With r2SCANh, we obtain for monoclinic RbAuI3 in #12 a mean atomic volume of 42.5 A^3/atom. In experiments on it, the volume is 40.85 Å³/atom (295 K, diffraction).

With B3LYP, we obtain for vuorelainenite (MnV2O4) a mean atomic volume of 11.3 A^3/atom. As measured, it has a volume of 11.04 Å³/atom (diffraction).

Calculations on Tb3Fe5O12 in Ia-3d with PBE+U yield a mean atomic volume of 12.3 A^3/atom. Experimentally, it has a volume of 12.02 Å³/atom (diffraction).

Calculations on cubic PdH in #225 with MS2 yield a mean atomic volume of 8.5 A^3/atom. As measured, it has a volume of 8.52 Å³/atom (diffraction).